First-principles data

Compound; Space group; System; Method; Remark; Result; experiment
tetragonal ordered Sn0.5Ge0.5O; P4/nmm; (001) biaxial strain, ε∥ = +4.5%, ε⊥ = 0; r2SCAN+rVV10; -; lowest optical-branch frequency at the BZ center (negative for an imaginary mode) -172.2 cm⁻¹; -
MgGeO2I2; Pmm2; -; PBE+D3(BJ); -; calculated band gap 0.0 eV; -
Nd6Ni2Sn; Immm; -; PBE; -; atomic volume 28 A^3/atom; -
HfPtS4; -; two-dimensional (2D) nanosheet, biaxially strained in plane by +1.5%; rSCAN; -; "strain energy 4.126 meV per atom; mean normal membrane stress (tension positive) 1.317 N/m"; -
monoclinic Hf5N6Sn; C2/m; (010) in-plane biaxial strain of +2.4%; PBEsol; -; atomic volume 12 A^3/atom; -
orthorhombic Cu3Ni3Sn2; Pmm2; uniaxial ε_[001] = +1%, ε⊥ = 0; PBEsol; -; "density of states N(E) averaged over approximately EF ± 0.2 eV 0.522 states/eV per atom; strain energy 0.769 meV per atom; axial stress under uniaxial loading (tensile positive) 2.054 GPa"; -
rhombohedral NiSi4V; R-3m; same cell size and shape as TiNiSi4; PBEsol; -; "nearest-neighbor distance averaged over all atoms 2.392 angstrom; mean distance between the vanadium site and the 8 closest atoms 2.572 angstrom"; -
SnS2; -; sheet, +4.5% biaxial strain in its plane; rSCAN; -; E_vac − E_CBM 5.4 eV; -
Nb3W2Mo2; Fmm2; -; r2SCAN; -; density of states N(E) averaged over approximately EF ± 0.2 eV 0.644 states/eV per atom; -
hexagonal Al3C5Hf3; P6_3/mmc; (0001) in-plane biaxial strain of -2%; r2SCAN; -; atomic volume 12 A^3/atom; -
trigonal AlGa5N6; P3m1; -; r2SCAN; without LO-TO splitting; maximum zone-center phonon frequency (no LO-TO splitting) 796 cm⁻¹; -
spinel CuRh2Se4; -; (001) biaxial strain, ε∥ = +1.6%, ε⊥ = 0; PBEsol; -; "density of states N(E) averaged over approximately EF ± 0.4 eV 0.458 states/eV per atom; strain energy 6.640 meV per atom; mean in-plane stress (negative in compression) 3.401 GPa"; -
trigonal N2SiZn; P3m1; -; revPBE+D3(BJ); -; ΔEf -0.5 eV atom⁻¹; -
MnI2; C2/m; +1.6% uniaxial strain along [010], other dimensions held; SCAN; -; net magnetization 0.0 μB/atom; -
cubic BiO3Rb; Pm-3m; -2.4% [110] uniaxial strain; PET-OMat-S (machine-learned potential); -; "strain energy 4.164 meV per atom; axial stress under uniaxial loading (tensile positive) -3.454 GPa"; -
hexagonal HfN; P6_3/mmc; +1.2% [0001] uniaxial strain; PBE; -; atomic volume 12 A^3/atom; unstrained HfN (Fm-3m): volume = 11.53 Å³/atom (diffraction)